Computed values

Q: What does HSE06@PBE give for a sheet of Bi3SbTe6 (Pm) (1 layer)?
A: The theoretical E_gap is 1.36 eV.

Q: What does DFT (PBEsol) give for a monoclinic ordered Zr0.5Ti0.5S2(010) slab (P21/m, No. 11) (7.3 Å thick layer)?
A: The ionisation energy is 5.99 eV.

Q: What does DFT (PBE) give for a monoclinic Li3Mo2AlO6(100) slab (C2/m, No. 12) (9.0 Å thick layer)?
A: The DOS within ~0.2 eV of E_F is 0.325 states/eV per atom.

Q: What does PET-MAD-S 1.6 (machine-learned potential) give for LaIrSi3 (I4mm)?
A: The average volume per atom is 18.1 Å³ per atom.
When it is measured, the volume is 18.04 Å³/atom (diffraction).

Task: estimate the EAM (force field) result for monoclinic CoPtCu5 (Cm, No. 8).
Answer: Hill shear modulus 55.06 GPa, Young's modulus (Voigt–Reuss–Hill average) 146.8 GPa, Poisson's ratio (Voigt–Reuss–Hill average) 0.333, longitudinal wave velocity of the polycrystalline aggregate 4.354 km s⁻¹, transverse wave speed c_T in a polycrystalline solid 2.180 km s⁻¹ and Debye characteristic temperature from elastic data 320.6 K

Q: What does DFT (PBEsol) give for rhombohedral Cd3ZnS2Se2 (R3m, No. 160)?
A: The formation energy is -0.59 eV/atom.

Task: estimate the DFT (PBE) result for the (010) surface of InGaAlAs3 (Imm2) (4.1 Å film) (remark: doubtful: it includes the strain energy of another functional's geometry).
Answer: surface energy γ 0.45 J/m²

Q: What does DFT (r2SCAN) give for a chlorine substitutional on carbon (next to 5 Ta) in hexagonal ordered Ta0.75Nb0.25C (P-6m2, No. 187) (substitution level 1/16)?
A: The lattice parameter a is 3.748 angstrom, the c is 8.935 angstrom, the average nearest-neighbor distance at the 5-coordinate dopant site is 2.575 angstrom and the relative change in mean atomic volume is 3.655 %.